## C6 Nb1 Ta4 V1 (P-3m1)
HISS results
volume per atom: 11 Å³ per atom

## Si2 Ti2 V1 (P4/mbm), under uniaxial strain of -1% in the [110] direction
HISS results
volume per atom: 14 Å³ per atom

## Ba1 S1 Se3 Sr5 Te2 (Cm), under uniaxial strain of -0.8% in the [100] direction
HSE results
volume per atom: 33 Å³ per atom

## anti-CdCl2-type Y2C, (0001)-plane biaxial strain: +1.6%
r2SCAN+D3(BJ)-ATM results
volume per atom: 23 Å³ per atom
lab value: unstrained Y2C (R-3m): volume 22.71 Å³/atom (diffraction)

## Ag1 O5 S1 Sc1 (C2/c)
GGA-PBEsol results
volume per atom: 13 Å³ per atom

## InGaBi2 (I-42d)
GGA-PBEsol results
volume per atom: 35 Å³ per atom

## B3 N1 P2 (Imm2), under uniaxial strain of -1.5% in the [010] direction
GGA-PBEsol results
volume per atom: 9 Å³ per atom

## V3C (Cmcm)
GGA-PBEsol results
volume per atom: 11 Å³ per atom

## O2 Te1 (Fdd2), under uniaxial strain of -1% in the [010] direction
r²SCAN results
volume per atom: 16 Å³ per atom
lab value: unstrained O2 Te1 (P41212): volume 14.66 Å³/atom (diffraction)

## La1 O2 (C2/m)
GGA-PBEsol results
volume per atom: 15 Å³ per atom

## In1 Nb2 (I4/mmm)
r2SCAN+SOC results
volume per atom: 19 Å³ per atom

## ordered Hg0.25Zn0.75Se (Amm2)
HSE results
volume per atom: 25 Å³ per atom

## Ag1 F6 K1 (R-3m), at 1.5 gigapascals
LDA results
volume per atom: 13 Å³ per atom

## Ni2 Ru1 W1 (P4/mmm)
HISS results
volume per atom: 12 Å³ per atom

## Al4PAsSb2 (Pmm2)
HISS results
volume per atom: 25 Å³ per atom

## O4 W1 Zn1 (I41/a)
vdW-DF-cx results
volume per atom: 11 Å³ per atom
lab value: O4 W1 Zn1 (P2/c): volume 11.03 Å³/atom (diffraction)

## Ir1 N2 Rh1 Sr2 (Pmmm)
MACE-MPA-0 (machine-learned potential) results
volume per atom: 19 Å³ per atom

## Nb2 Pt1 S8 Ti1 (P3m1), (0001)-plane biaxial strain: -1.2%
rVV10 results
volume per atom: 20 Å³ per atom

## Bi3 Ga1 In2 (I-4m2)
LDA results
volume per atom: 35 Å³ per atom

## Al6 In1 P4 Sb3 (Cm)
r²SCAN results
volume per atom: 25 Å³ per atom

## C1 Mn2 (P-3m1)
r²SCAN results
volume per atom: 10 Å³ per atom

## PtMnTe4 (P2/m)
r2SCAN+rVV10 results
remark: not the ground state
volume per atom: 26 Å³ per atom

## As2Te5 (C2/m)
LDA results
volume per atom: 29 Å³ per atom

## Si2 V1 (Fddd), (100)-plane biaxial strain: -0.5%
r²SCAN results
volume per atom: 12 Å³ per atom
lab value: unstrained Si2 V1 (P6422): volume 12.82 Å³/atom (diffraction)